Simulation summary

Calculations on Ag1 As1 Br2 Hg2 [No. 122] with DFT (r2SCAN) yield a theoretical band gap E_g of 0.59 eV. Calculations on C1 Ge1 N2 [No. 13] with DFT (r2SCAN) yield a theoretical band gap E_g of 2.00 eV. With DFT (r2SCAN), we obtain for C3 Ga1 Zr4 [No. 166] a theoretical band gap E_g of 0.00 eV. Calculations on MoSeS (molybdenum sulfoselenide) [No. 164] with HSE06+D3 yield a theoretical band gap E_g of 1.01 eV. Measurements on MoSeS (P3m1) find a band gap of 1.96 eV (film, 1 layer, 13 K, scanning tunnelling spectroscopy). With hybrid DFT (HSE06), we obtain for perovskite calcium titanium trioxide [No. 62] a theoretical band gap E_g of 3.92 eV. Experimentally, it has a band gap of 3.51 eV (powder, 295 K, UV-vis). Calculations on Au2 I3 Li1 [No. 69] with hybrid DFT (HSE06) yield a theoretical band gap E_g of 2.21 eV. With hybrid DFT (HSE06), we obtain for RbSbSiO5 [Pna21] a theoretical band gap E_g of 4.94 eV. Calculations on 2H-molybdenum(IV) telluride [No. 194] with HSE06 with spin-orbit coupling yield a theoretical band gap E_g of 1.06 eV. Experimentally, it has a band gap of 1.0 eV (indirect, bulk). With hybrid DFT (HSE06), we obtain for Ag1 Hg1 Se4 Ta1 [No. 82] a theoretical band gap E_g of 1.09 eV. With hybrid DFT (HSE06), we obtain for PbSnO3 (lead metastannate) [No. 161] a theoretical band gap E_g of 2.80 eV. When PbSnO3 (Fd-3m) is measured, the band gap is 2.8 eV (powder, UV-vis diffuse reflectance). With hybrid DFT (HSE06), we obtain for BeNH (beryllium imide) [No. 129] a theoretical band gap E_g of 4.66 eV. Calculations on PbInSeBr [R3m] with DFT (r2SCAN) yield a theoretical band gap E_g of 0.49 eV. Calculations on BaHF (barium fluorohydride) [No. 129] with hybrid DFT (HSE06) yield a theoretical band gap E_g of 4.14 eV. With DFT (r2SCAN), we obtain for Al3 Ge4 Mg2 [No. 164] a theoretical band gap E_g of 0.00 eV. Calculations on wurtzite aluminium nitride with hybrid DFT (HSE06) yield a theoretical band gap E_g of 5.62 eV. In experiments on it, the band gap is 6.2 eV (2H, direct). Calculations on Ca1 Cd1 Sn2 [No. 123] with DFT-PBEsol yield a theoretical band gap E_g of 0.00 eV. With hybrid DFT (HSE06), we obtain for Al1 Li2 S4 Tl1 [No. 82] a theoretical band gap E_g of 3.15 eV. With DFT-PBE, we obtain for NiAs-type zirconium monotelluride a theoretical band gap E_g of 0.00 eV. With hybrid DFT (HSE06), we obtain for Cl7 Na3 Sn2 [No. 1] a theoretical band gap E_g of 3.98 eV. Calculations on orthorhombic stannous selenide [No. 62] with r2SCAN+rVV10 yield a theoretical band gap E_g of 0.87 eV. Experiment gives SnSe (Pnma) a band gap of 0.9 eV (Pnma, indirect). With DFT (r2SCAN), we obtain for LiLuCo2B8 [Amm2] a theoretical band gap E_g of 0.00 eV. With r2SCAN+rVV10, we obtain for Cl1 Pd1 Se1 [No. 131] a theoretical band gap E_g of 0.00 eV. With hybrid DFT (HSE06), we obtain for F5 K3 Pd1 [No. 62] a theoretical band gap E_g of 3.65 eV. Calculations on Ac1 Au1 [No. 63] with DFT (r2SCAN) yield a theoretical band gap E_g of 0.00 eV.